Simulation summary

Ba₆Cr₅SiO₁₆ (space group R3); r2SCAN meta-GGA; formation energy: -2.80 eV per atom
tetragonal YOCl (space group P4/nmm); r2SCAN meta-GGA; formation energy: -3.43 eV per atom; vs experiment: formation enthalpy -1005 kJ/mol (powder, 298 K, solution calorimetry in 4 N HCl)